Calculated properties

formula  symmetry  theory  volume [Å³ per atom]  lab value
Sr2Hf3N5  R-3m  r2SCAN  13.7  -
rock-salt BaTe  -  r²SCAN+rVV10  43.2  volume 42.62 Å³/atom (diffraction)
Be₇Os₅Sm₆  No. 193  r2SCAN  16.6  -
pirquitasite (SnZnAg₂S₄)  No. 82  r2SCAN  23.0  -
SnHg₂Pd₅  No. 123  PBEsol  16.3  -
CaNi₂O₅  No. 59  r²SCAN+U  12.8  -
N₃H₁₂CsSn₄F₁₂  No. 146  r2SCAN  14.1  -
Sc₂CsS₃  No. 164  PBEsol  21.9  -
Tc₂CrV₂Ti  No. 65  r2SCAN  13.8  -
GeSbTe₃  No. 160  r²SCAN+rVV10  30.1  -
CoGe₃  No. 65  r2SCAN  16.0  -
CuTb₈Ag₈Rb₁₅Cl₄₈  No. 160  r²SCAN+rVV10  29.6  -